| compound | symmetry | case | experiment | theory | remark | volume per atom [Å³/atom] |
|---|---|---|---|---|---|---|
| ScNb0.35Ta0.65O4 | P2/c, No. 13 | randomly mixed alloy | - | DFT-r2SCAN | - | 11.6 |
| LaCu0.375Ga0.625O3 | R-3c, No. 167 | randomly mixed alloy | - | DFT-r2SCAN | The cell didn't keep the structure that is given, since the atoms of one kind of site moved 0.19 Å together, so its values are those of a distorted form | 11.7 |
| K2VO2F3 | Pnma, No. 62 | - | volume 14.84 Å³/atom (diffraction) | DFT-r2SCAN | - | 14.6 |
| Mg0.938V0.062S | Fm-3m, No. 225 | randomly mixed alloy | - | DFT-r2SCAN | - | 17.5 |
| Pt3In0.5Zr0.5 | Pm-3m, No. 221 | randomly mixed alloy | - | DFT-r2SCAN | - | 16.2 |
| HfZr3O8 | P1 | - | - | DFT-r2SCAN | - | 11.3 |
| Nb(Se0.25S0.75)2 | P6_3/mmc, No. 194 | randomly mixed alloy | - | r²SCAN+rVV10 | - | 20.3 |
| plutonium monosulfide | R-3m, No. 166 | - | PuS (Fm-3m): volume 21.27 Å³/atom (diffraction) | DFT-r2SCAN | - | 22.2 |
| In2Mo3O12 | Pbcn | - | - | DFT-r2SCAN | - | 18.5 |
| CaCr(PO4)2 | C2/m, No. 12 | - | - | DFT-r2SCAN | - | 11.7 |
| tin selenide Sn5Se6 | C2/m, No. 12 | - | - | r²SCAN+rVV10 | - | 27.0 |
| (Ca0.75Bi0.25)2Ru2O7 | Fd-3m, No. 227 | randomly mixed alloy | - | DFT-r2SCAN | - | 12.1 |
| (Ga0.75Y0.25)2O3 | C2/m, No. 12 | randomly mixed alloy | - | DFT-r2SCAN | The cell didn't keep the structure that is given, since its atoms lie 0.33 Å (rms) from their sites, so its values are those of a distorted form | 11.7 |
| Ge8Se7S | P-1, No. 2 | - | - | r²SCAN+rVV10 | - | 23.4 |
| Ba3CuAu intermetallic | C2/m, No. 12 | - | - | r²SCAN+rVV10 | - | 39.9 |
| V0.25Ti0.75B2 | P6/mmm, No. 191 | randomly mixed alloy | - | DFT-r2SCAN | - | 8.3 |
| cubic magnesium peroxide | - | - | - | DFT-r2SCAN | - | 9.4 |
| lanthanum nickel silicide LaNi2Si2 | I4/mmm, No. 139 | - | - | DFT-r2SCAN | - | 16.3 |
| Zn4TeSe3 | P-43m, No. 215 | - | - | r²SCAN+rVV10 | - | 23.8 |
| Ca(Cr0.25Al0.75)2O4 | Pnma, No. 62 | randomly mixed alloy | - | r²SCAN+U | - | 9.6 |
| VSbO2F6 | P-1, No. 2 | - | - | r²SCAN+rVV10 | - | 12.8 |
| V0.5Sb1.5O5 | C2/c | random alloy | - | DFT-r2SCAN | - | 11.2 |
| La0.375Y0.625VO3 | P21/c | random alloy | - | r²SCAN+U | - | 11.7 |
| BaMo0.5W0.5O4 | I4_1/a, No. 88 | randomly mixed alloy | - | DFT-r2SCAN | - | 16.8 |